DFT results

Experimentally, NaCl (Fm-3m) has a highest zone-centre phonon of 164 cm⁻¹ (film, far-infrared transmission). With r²SCANh, we obtain for NaCl (remark: without LO-TO splitting) a highest-frequency Γ mode without LO–TO splitting of 173 cm-1.
Calculations on RuIn3 in P42/mnm (on the r2SCAN structure) with G0W0@r²SCAN yield a calculated E_g (direct) of 0.92 eV.
In the lab, InMnNi2 (Fm-3m) shows a volume of 14.01 Å³/atom (diffraction). Calculations on L21 InMnNi2 with BLYP yield an average volume per atom of 14.6 Å³/atom.
In experiments on Fe3P (I-4), the bulk modulus is 162.4 GPa (tetragonal schreibersite-type, 300 K, single-crystal and powder XRD in diamond anvil cell). Calculations on tetragonal Fe3P in #82 with PET-OMat, Reuss's bound at 300 K, on a structure that the potential relaxed and DFT didn't yield a compression modulus of 181 GPa.
Experiment gives SrO (Fm-3m) a highest zone-centre phonon of 224.2 cm⁻¹ (TO mode). Calculations on B1 SrO with r2SCAN (remark: without LO-TO splitting) yield a highest-frequency Γ mode without LO–TO splitting of 214 cm-1.
When CrOCl (Pmmn) is measured, a = 3.179 Å (on the paper's own axes). Calculations on orthorhombic CrOCl in #59 with revTPSS (remark: it relaxed far from the starting structure) yield a lattice parameter along the a axis of 3.170 Å, a b-axis length of 3.883 Å and a c-axis length of 9.460 Å.
Calculations on CeRu4Sb12 in Im-3 with revPBE yield a C33 of 186 GPa, a C44 of 44.3 GPa and a C66 of 44.3 GPa.
When InCuSe2 (I-42d) is measured, the longitudinal speed of sound is 3.77 km/s (diamond-like, literature experiment), the transverse speed of sound is 1.982 km/s (polycrystal, 295 K, ultrasonic pulse-echo) and the Debye temperature is 221.9 K (chalcopyrite). Calculations on chalcopyrite InCuSe2 with BEEF-vdW yield a longitudinal sound velocity of 3.75 km s⁻¹, a transverse sound velocity of 1.93 km s⁻¹ and a Debye temperature of 215 K.
Experimentally, Sn2ZnSr2OS6 (P-421m) has a band gap of 3.52 eV (tetragonal). Calculations on tetragonal Sn2ZnSr2OS6 in #113 (on the r2SCAN structure) with HSE06 yield a calculated E_g (direct) of 3.15 eV.
In the lab, RhHo (Pm-3m) shows a = 3.388 Å (diffraction). With MS2, we obtain for CsCl-type RhHo a lattice parameter along the a axis of 3.363 Å.
When CrSi2 (P6222) is measured, the formation enthalpy is -83.7 kJ/mol (298 K, Knudsen effusion mass spectrometry). With RPA, we obtain for C40 CrSi2 in #180 (on the r2SCAN structure) a ΔH_f of -0.27 eV per atom.
Calculations on TiAu2 in I4/mmm with MACE-MPA-0 (a learned potential that was trained on PBE), at its own relaxed structure and not DFT's yield a ΔH_f of -0.43 eV per atom.
Calculations on YAP (AlYO3) with HSEsol yield a C33 of 401 GPa, a C44 of 151 GPa and a C66 of 176 GPa.
Calculations on α-GeSe in #62 with revPBE+D3 (remark: D3 may have made this false) yield an electronic dielectric constant of 16.2.
As measured, CeC2 (I4/mmm) has a = 3.89, c = 6.49 Å (C11). With HSE06, we obtain for tetragonal CeC2 in I4/mmm a lattice parameter along the a axis of 3.876 Å and a c-axis length of 6.465 Å.
Experimentally, PbBrF (P4/nmm) has a volume of 22.10 Å³/atom (diffraction). Calculations on tetragonal PbBrF in #129 with r²SCAN+rVV10 yield an average volume per atom of 21.9 Å³/atom.